{"compound": "ZnMgLi2As2", "space_group": "P-4m2", "method": "PET-OMAD-S (machine-learned potential)", "Hill shear modulus [GPa]": 37.21, "modulus of elasticity (Hill average) [GPa]": 90.37, "max. Γ phonon freq. (computed cell) [cm-1]": 400.8, "ΔE_mix vs. F-43m LiZnAs and F-43m LiMgAs [meV/atom]": 15.27, "ν_VRH": 0.214, "longitudinal wave velocity of the polycrystalline aggregate [km s⁻¹]": 5.150}
{"compound": "3C-silicon carbide", "system": "shear strain of +5.4% between the [001] and [110] directions", "method": "Vashishta (force field)", "total energy per atom referenced to zero strain [meV/atom]": 12.83, "stress in shear [GPa]": 7.317}
{"compound": "B1 hafnium mononitride", "system": "P = 3 GPa", "method": "DFT (PBE)", "DOS within ~0.2 eV of EF [states/eV per atom]": 0.308, "mean Fermi speed [10⁵ m/s]": 10.75, "free-carrier plasma energy averaged over all directions [eV]": 9.227, "directionally averaged resistivity–mean free path product [10⁻¹⁶ Ω m²]": 6.561, "measured": "HfN (Fm-3m): plasma energy = 7.3 eV (film, 295 K, Drude-Lorentz fit to published optical spectra)"}
{"compound": "cubic perovskite CsHgF3", "space_group": "Pm-3m", "system": "at 2.5 GPa", "method": "DFT (PBE)", "computed band gap [eV]": 0.83}
{"compound": "zinc-blende GaAs", "space_group": "F-43m", "system": "+4.5% biaxial strain in the (001) plane, other dimensions held", "method": "DFT (PBEsol)", "average nearest-neighbor distance [angstrom]": 2.527, "minimum distance from As to its nearest neighbors [angstrom]": 2.527, "d_max from As to its first coordination shell [angstrom]": 2.527}
{"compound": "cubic perovskite potassium magnesium hydride", "system": "[111] axis strained by -2.25%, remaining dimensions unchanged", "method": "PBE+D3(BJ)", "electron effective mass [m_0]": 0.36}
{"compound": "hcp Mg", "space_group": "P63/mmc", "method": "DFT (PBEsol)", "remark": "doubtful", "linear thermal expansivity along c at room temperature [×10⁻⁶ K⁻¹]": 28.59, "measured": "linear thermal expansion coefficient = 27.1 10⁻⁶/K (hcp, along c, 288 to 308 K, direct dilatometry)"}
{"compound": "Zr2HfCN2", "space_group": "P-3m1", "method": "DFT (PBEsol)", "remark": "without LO-TO splitting", "maximum zone-center phonon frequency (no LO-TO splitting) [cm-1]": 596}
{"compound": "rutile germania", "space_group": "P42/mnm", "system": "biaxially strained by +3% in the (001) plane", "method": "GW (G₀W₀@PBE)", "computed band gap [eV]": 3.39, "measured": "unstrained GeO2 (rutile, P42/mnm): band gap = 4.68 eV (10 K, optical absorption)"}
{"compound": "La3Ca", "space_group": "Pm-3m", "method": "r2SCAN+D4", "volume per atom [A^3/atom]": 38.0}
{"compound": "AgCuAl2", "space_group": "P3m1", "method": "DFT (PBEsol)", "mean Fermi speed [10⁵ m/s]": 8.567, "Hill shear modulus [GPa]": 30.51, "modulus of elasticity (Hill average) [GPa]": 83.66, "elastic stiffness coefficient c11 [GPa]": 146.8, "elastic stiffness coefficient c12 [GPa]": 86.18, "elastic stiffness coefficient c13 [GPa]": 78.08}
{"compound": "BeSO4", "space_group": "I-4", "system": "-2.4% biaxial strain in the (001) plane", "method": "DFT (PBEsol)", "electron effective mass [m_0]": 0.61}
{"compound": "PbFCl-type SrFCl", "method": "GLLB-SC", "electron effective mass [m_0]": 0.57}
{"compound": "rock-salt lead(II) selenide", "space_group": "Fm-3m", "method": "DFT (PBEsol)", "volume per atom [A^3/atom]": 28.4, "measured": "volume = 28.71 Å³/atom (diffraction)"}
{"compound": "rock-salt scandium monoselenide", "system": "[110] axis strained by +1.5%, remaining dimensions unchanged", "method": "DFT (PBEsol)", "average nearest-neighbor distance [angstrom]": 2.697, "minimum distance from Se to its nearest neighbors [angstrom]": 2.697, "d_max from Se to its first coordination shell [angstrom]": 2.718}
{"compound": "Nowotny–Juza lithium zinc nitride", "method": "DFT (PBEsol)", "bulk modulus B [GPa]": 127}
{"compound": "alpha-titanium", "system": "P = 3 GPa", "method": "optB88-vdW", "remark": "doubtful", "mean Fermi speed [10⁵ m/s]": 2.580}
{"compound": "sphalerite-type cadmium telluride", "method": "hybrid DFT (HSE06)", "computed band gap [eV]": 1.55, "measured": "band gap = 1.5 eV (zinc blende)"}
{"compound": "lithium gallium oxide", "space_group": "I41/amd", "method": "DFT (PBEsol)", "bulk modulus B [GPa]": 137}
{"compound": "AgIr", "space_group": "P4/mmm", "method": "WC", "remark": "doubtful: it includes the strain energy of another functional's geometry", "mixing energy relative to Ir and Ag in the Fm-3m structure [meV/atom]": 573.2}
{"compound": "GaScN2", "space_group": "R3m", "system": "on the lattice of GaAlN2", "method": "DFT (PBEsol)", "average nearest-neighbor distance [angstrom]": 1.886, "mean bond length between the Sc site and its 4 nearest neighbours [angstrom]": 1.962}
{"compound": "iridium monosilicide", "space_group": "Pnma", "system": "lattice fixed to that of NiSi", "method": "DFT (r2SCAN)", "DOS within ~0.2 eV of EF [states/eV per atom]": 0.454}
{"compound": "ε-HfH2", "space_group": "I4/mmm", "method": "DFT (PBEsol)", "volume per atom [A^3/atom]": 8.5, "measured": "volume = 8.79 Å³/atom (diffraction)"}
{"compound": "TaTiC2", "space_group": "P4/mmm", "method": "DFT (r2SCAN)", "volume per atom [A^3/atom]": 10.7}